DFT results

Al1 Li4 N4 V1 (P2/m, No. 10), treated as non-magnetic by DFT-HSE06 -> calculated VBM–CBM gap 0.89 eV
As2 Cr1 K1 S7 (C2, No. 5) by DFT-r2SCAN -> volumetric mass density 2.73 g/cc, energy above the convex hull of competing phases 52 meV atom⁻¹, cohesion energy 3.31 eV/atom
Cs2 F6 K1 Sc1 (Fm-3m, No. 225) by DD-r²SCANH with spin-orbit coupling -> calculated VBM–CBM gap 12.46 eV
KNa2BO3 (Pmmn) by DFT-HSE06 -> calculated smallest direct band-gap energy E_g,dir 3.94 eV
Ca1 Ge2 Mn1 O6 (C2/c, No. 15) by PBEsol+DMFT at 600 K -> share of the density of states projected onto magnetic ions at the poorer gap edge in dynamical mean-field theory (0 if there is no gap or a wide band sets it) 1 %, DMFT average long-lived local moment per Mn atom 4.8 μB
inverse Heusler Ti2MnAl by DFT-r2SCAN -> maximum local magnetic moment 3.46 μB, μ_0M 0.00 T, magnitude of the spin polarization at the Fermi level 68 %
Al7 Ce2 Cu8 Li2 (C2/m, No. 12) by DFT-PBE -> enthalpy of formation -0.32 eV/atom
As2 Cu1 Lu1 Zn1 (P3m1, No. 156) by DFT-r2SCAN -> calculated smallest direct band-gap energy E_g,dir 0.90 eV
C2 N1 Ti3 (P-3m1, No. 164) by DFT-r2SCAN -> volumetric mass density 5.07 g/cc, energy above the convex hull of competing phases 7 meV atom⁻¹, cohesion energy 7.01 eV/atom, density of states at the Fermi energy 0.22 per eV per atom
Al1 C2 Hg1 O6 (R-3, No. 148) by DFT-r2SCAN -> enthalpy of formation -1.63 eV/atom
Na3 Sb1 Te4 (I-43m, No. 217) by r²SCAN+rVV10 -> enthalpy of formation -0.63 eV/atom
Cu1 F6 Mn1 Rb1 (P-1, No. 2) by DFT-HSE06 -> bandgap calculated with the HSE06 hybrid functional 3.27 eV
Cu2 Mg1 S4 Sn1 (I-42m, No. 121) by the RPA on formation and cohesion (on PBEsol's orbitals) (remark: from white Sn) -> ΔE_f^RPA -0.75 eV/atom
Au1 Sr1 (Cmcm, No. 63), treated as non-magnetic by DFT-PBE -> V/N 30.2 Å³ per atom [observed: Au1 Sr1 (P21/m): volume = 29.10 Å³/atom (diffraction)]
Ca2 Co2 O5 (Ima2, No. 46) by DFT-r2SCAN -> enthalpy of formation -2.14 eV/atom
Al1 As1 O4 (I-4, No. 82) by DFT-HSE06 -> net magnetic moment μ 0.00 μ_B/atom